First-principles data

We ran r2SCAN on a two-dimensional (2D) nanosheet of PtTe<sub>2</sub> (remark: doubtful: it includes the strain energy of another functional's geometry) and found that its heat of formation is -0.4 eV atom⁻¹. We ran PET-MAD-S 1.6 (machine-learned potential) on GeSi<sub>3</sub> (P3m1, #156) and found that its V/N is 21 A^3/atom. We ran PBE+D3(BJ) on a two-dimensional (2D) nanosheet of BiSbS<sub>3</sub> (bilayer, 0° twist, S atop S) (remark: doubtful) and found that its E<sub>vac</sub> − E<sub>VBM</sub> is 6.0 eV. We ran PBE on chalcopyrite CuAlSe<sub>2</sub> and found that its V/N is 22 A^3/atom. Measurements on CuAlSe2 (I-42d) find a volume of 21.54 Å³/atom (diffraction). When Ga<sub>2</sub>AlBP<sub>4</sub> (Pm, #6) is calculated with PBE (remark: doubtful), the conduction-band effective mass is 0.33 mₑ. We ran RPBE on Mn<sub>2</sub>CoNiSi<sub>2</sub> (P-3m1, #164) (2:2 superlattice) and found that its average DOS within approximately ±0.4 eV of the Fermi level is 0.675 states/eV per atom, its spin polarisation near the Fermi level is -14.58 % and its largest single-site spin moment (m<sub>max</sub>) is 2.405 μ_B. When InAlPSb (Pmm2, #25) is calculated with PBE, the V/N is 28 A^3/atom. We ran PBE on Cd2ZnSeSTe (Pmm2) (1 + 1 superlattice) and found that its heat of formation is -0.6 eV atom⁻¹. When a two-dimensional (2D) nanosheet of In<sub>2</sub>TeSe (parallel bilayer, Se-on-Te stacking) is calculated with HSE06, the computed smallest direct gap is 1.573 eV. When a two-dimensional (2D) nanosheet of Ga<sub>2</sub>SeS is calculated with optB88-vdW (remark: doubtful: it includes the strain energy of another functional's geometry), the heat of formation is -0.6 eV atom⁻¹. We ran rigid-ion Morse (force field) on BaSrTi<sub>2</sub>O<sub>6</sub> (P4/mmm, #123) (1:1 superlattice) and found that its V/N is 12 A^3/atom. When Ni<sub>4</sub>PtGeSi<sub>2</sub> (Pmm2, #25) (2:2 superlattice) is calculated with PBE, the heat of formation is -0.3 eV atom⁻¹. We ran PBE on LaCeBr<sub>6</sub> (P-6, #174) and found that its magnetic moment per atom is 0.1 μ_B/atom. When LaLuY<sub>2</sub>O<sub>6</sub> (P3m1, #156) (1:1 superlattice) is calculated with MACE-MPA-0 (machine-learned potential), the elastic constant C<sub>11</sub> is 208.6 GPa, the elastic constant C<sub>12</sub> is 142.0 GPa, the elastic constant C<sub>13</sub> is 94.77 GPa, the elastic constant C<sub>33</sub> is 161.0 GPa and the elastic constant C<sub>44</sub> is 73.14 GPa. When CsKSn<sub>2</sub>I<sub>6</sub> (P4/mmm, #123) (1:1 superlattice) is calculated with HSE06@PBE, the computed band gap is 0.9 eV. When 3R-MoSe<sub>2</sub> is calculated with LDA, the computed band gap is 0.7 eV. Measurements on MoSe2 (R3m) find an optical gap of 1.54 eV (nanostructure, 1 layer, photoluminescence).